DFT results

In experiments on LaC2 (I4/mmm), a = 3.934, c = 6.572 Å (CaC2 type, 297 K, neutron diffraction). tetragonal LaC2 (space group No. 139) was studied in DFT (r2SCAN), where its cell length a equals 3.954 Å and its unit-cell parameter c equals 6.577 Å.

Experimentally, NbCr2 (Fd-3m) has a = 6.986 Å (MgCu2 type). Within HSE06+D3, cubic Laves phase NbCr2 is found to have a cell length a of 6.788 Å.

When BPO4 (I-4) is measured, a = 4.338, c = 6.651 Å (tetragonal, ordered low-cristobalite superstructure, 293 K, powder X-ray diffraction with LaB6 standard). Within DFT (PBEsol), cristobalite-type BPO4 is found to have a cell length a of 4.380 Å and a unit-cell parameter c of 6.667 Å.

As measured, MgV2O6 (C2/m) has a = 9.296, b = 3.5, c = 6.741 Å (monoclinic brannerite-type, powder XRD, on the paper's own axes). Within HSE06+D3, brannerite-type MgV2O6 (space group No. 12) is found to have a cell length a of 9.185 Å, a b lattice parameter of 3.433 Å, a unit-cell parameter c of 6.684 Å and a crystallographic angle β of 111.44 degrees.

In the lab, Fe2B (I4/mcm) shows a = 5.1, c = 4.24 Å (CuAl2 type (C16)). Within PBE+D3, tetragonal Fe2B (space group No. 140) is found to have a cell length a of 5.006 Å and a unit-cell parameter c of 4.183 Å.

In the lab, CsCl (Pm-3m) shows a = 4.123 Å. Within revPBE, alpha-CsCl (space group No. 221) is found to have a cell length a of 4.346 Å.

In experiments on BaMn2As2 (I4/mmm), a = 4.169, c = 13.473 Å (tetragonal ThCr2Si2-type, single crystal, 293 K, single-crystal x-ray diffraction). BaMn2As2 (barium manganese arsenide) (space group No. 139) was studied in DFT (PBE), where its cell length a equals 4.103 Å and its unit-cell parameter c equals 13.316 Å.

In the lab, Ga2O3 (C2/m) shows a = 12.214, b = 3.037, c = 5.798 Å (beta (monoclinic), on the paper's own axes). Within DFT (r2SCAN), monoclinic Ga2O3 is found to have a cell length a of 12.257 Å, a b lattice parameter of 3.039 Å, a unit-cell parameter c of 5.808 Å and a crystallographic angle β of 103.80 degrees.

Measurements on Cd2SnO4 (Pbam) find a = 5.546, b = 9.888, c = 3.193 Å (diffraction, on the paper's own axes). Within DFT (r2SCAN), orthorhombic Cd2SnO4 is found to have a cell length a of 5.585 Å and a b lattice parameter of 9.938 Å.

In experiments on Sr3(PO4)2 (R-3m), a = 5.388, c = 19.786 Å (300 K, diffraction). Within SCAN, alpha-Sr3(PO4)2 is found to have a cell length a of 5.364 Å and a unit-cell parameter c of 19.756 Å.

Experimentally, Mg2Si (Fm-3m) has a = 6.338 Å (cubic). Within revPBE, Mg2Si (magnesium silicide) (space group No. 225) is found to have a cell length a of 6.409 Å.

As measured, Ni2HfSn (Fm-3m) has a = 6.237 Å (AlCu2Mn type, powder). L21 Ni2HfSn was studied in DFT (LDA), where its cell length a equals 6.137 Å.

In the lab, MnSe2 (Pa-3) shows a = 6.43 Å (cubic). pyrite-type MnSe2 was studied in revPBE+D3 (remark: D3 may have made this false), where its cell length a equals 6.062 Å.

Within DFT (PBEsol), Tl2CeP2S7 (space group No. 14) is found to have a cell length a of 9.224 Å, a b lattice parameter of 6.662 Å, a unit-cell parameter c of 20.361 Å and a crystallographic angle β of 108.53 degrees.

SrMgF4 (strontium magnesium fluoride) (space group No. 4) was studied in PBE+D3, where its cell length a equals 7.555 Å, its b lattice parameter equals 16.999 Å, its unit-cell parameter c equals 7.832 Å and its crystallographic angle β equals 104.92 degrees.

As measured, Mg2SiO4 (Pnma) has a = 10.201, b = 5.984, c = 4.755 Å (diffraction, on the paper's own axes). Within DFT (r2SCAN), alpha-Mg2SiO4 is found to have a cell length a of 10.184 Å, a b lattice parameter of 5.974 Å and a unit-cell parameter c of 4.752 Å.